Calculated properties

Formula, Symmetry, Case, Functional, Remark, Bulk modulus [GPa], measured
HfTaSi, #62, -, MACE-MPA-0 (machine-learned potential), -, 183, -
rock-salt HfN, Fm-3m, -, LDA, -, 303, bulk modulus 306 GPa (rock salt)
ZrTiSi2, #31, -, PET-MAD-S 1.6 (machine-learned potential), -, 132, -
Ag5CdSn2, #25, -, PET-MAD-S 1.6 (machine-learned potential), -, 74, -
MnNiSb6, C2/m, -, PET-OMat-S (machine-learned potential), -, 63, -
InGaBAs3, #156, -, PET-OMAD-S (machine-learned potential), -, 71, -
VCr3N4, #47, -, PET-OMat-S (machine-learned potential), not the ground state, 279, -
CdZn2, #191, -, revPBE, -, 62, -
CaCdPF, P4/nmm, -, rVV10, -, 59, -
Zr2VN3, #187, -, PET-MAD-S 1.6 (machine-learned potential), -, 236, -
rhombohedral perovskite LAO, -, -, SevenNet-l3i5 (machine-learned potential), doubtful: the cell is unstable against strain in DFT, 182, "bulk modulus 177 GPa (rhombohedral perovskite, XRD)"
germanium(IV) sulfide, #205, -, PBE+D3(BJ), -, 87, GeS2 (amorphous): bulk modulus 13.5 GPa
MgPbO3, #161, -, PBEsol, -, 127, -
BiFe2AlO6, #146, -, PET-OMat-S (machine-learned potential), -, 154, -
rock-salt TaC, Fm-3m, -, SevenNet-l3i5 (machine-learned potential), -, 326, "bulk modulus 283 GPa (rock salt, single crystal, from measured single-crystal elastic constants)"
K2TaSbO6, Fm-3m, -, MACE-MPA-0 (machine-learned potential), -, 151, -
β-silicon nitride, #176, -, PBE, -, 234, "bulk modulus 259 GPa (single crystal, from elastic constants measured by Brillouin scattering)"
zinc(II) oxide, #166, fixed NiO cell, MACE-MPA-0 (machine-learned potential), -, 240, unstrained ZnO (P63mc): bulk modulus 139.4 GPa (adiabatic)
CuCoNi, #107, -, EAM (force field), -, 157, -
SnSSe, #156, -, PBE+D3(BJ), -, 34, -
TiIr3Al8, Cmmm, -, MACE-MPA-0 (machine-learned potential), -, 134, -
BaAu2Se2, #139, -, WC, -, 68, -
NiFe2Co, #139, -, MACE-MPA-0 (machine-learned potential), -, 150, -
IrCoSi2, P4/mmm, -, PBE, -, 232, -